LaRhGe (110) surface in I4_1md, No. 109, slab thickness = 4.6 Å by PBEsol → work function φ 3.12 eV
Ga2Te5 in C2/m, neutral Te-on-Ga antisite, 35-atom cell, Te-rich by r2SCAN+D3(BJ) → defect formation energy 1.12 eV
InGa5AlAs7 in R3m, No. 160, neutral V_Ga center (site 1 of 5), 42-atom simulation cell by PBEsol (remark: doubtful: the moment doesn't fit the electron count, so bands are partly filled on this k-mesh) → total spin moment per cell 0.712 μB, largest on-site spin moment 0.092 μB
BaZn2Si2 in I4/mmm, (100) surface, 6.7 Å film by PBEsol → density of electronic states g(E) within roughly 0.2 eV on either side of the Fermi level 0.397 states/eV per atom
Mn3Ge in P6_3/mmc, No. 194, Si_Ge center, 1 of 6 replaced by PBEsol → unit-cell edge length a 5.070 Å, unit-cell edge length c 4.095 Å, mean dopant–neighbour distance over the 12 closest atoms 2.519 Å, volume change per atom -0.778 %
NbB in Fm-3m by HSE06 → V/N 12.1 A^3/atom [experimental value: NbB (Cmcm): volume 11.39 Å³/atom (diffraction)]
Na3Cu3P2Se4S4 in P1, No. 1 by PBEsol+D3 (remark: doubtful: it includes the strain energy of another functional's geometry) → enthalpy of mixing ΔH_mix from the P1 end members Na3Cu3P2S8 and Na3Cu3P2Se8 0.930 meV atom⁻¹
Ni2ZnAl2 in P4/mbm, No. 127 by LAK → density of electronic states g(E) within roughly 0.4 eV on either side of the Fermi level 0.238 states/eV per atom
Cs3RbBr4 in Cmmm, No. 65, Se_Br center (next to 5 Cs and 1 Rb), 1 of 16 replaced by HSE06 → calculated widest DOS gap near the Fermi level EF 2.567 eV, calculated HOMO-LUMO energy gap ΔEHL 1.611 eV, total spin moment per cell 1 μB
Ge2S3Se in Cm, I substituting for Se, 1 in 6 by rVV10 (remark: doubtful: the moment doesn't fit the electron count, so bands are partly filled on this k-mesh) → total spin moment per cell 0.763 μB, largest on-site spin moment 0.092 μB
YCuAs2 in I4/mmm, (100) surface, 7.7 Å film by GAM → work function φ 4.22 eV
Mg2WO5 in Cmcm, S substituting for O (3-fold site), 1 in 30 by r2SCAN → calculated widest DOS gap near the Fermi level EF 2.266 eV, calculated HOMO-LUMO energy gap ΔEHL 2.266 eV
Sr2Sn, (001) film, about 10 Å thick, with calcium in place of the outermost strontium by HISS → ionization potential (IP) 3.00 eV
rhenium dioxide trifluoride in P2_1/c, No. 14, Mo_Re center, 1 of 8 replaced by r2SCANh → calculated HOMO-LUMO energy gap ΔEHL 2.873 eV, total spin moment per cell 1 μB, largest on-site spin moment 0.789 μB
Cs2RuF2Br4 in I4/mmm, No. 139 by mBEEF → largest on-site spin moment 1.646 μB
IrPd5 in P-6m2, Pt substituting for Pd (site 2 of 3), 1 in 45 by BEEF-vdW → density of electronic states g(E) within roughly 0.4 eV on either side of the Fermi level 1.754 states/eV per atom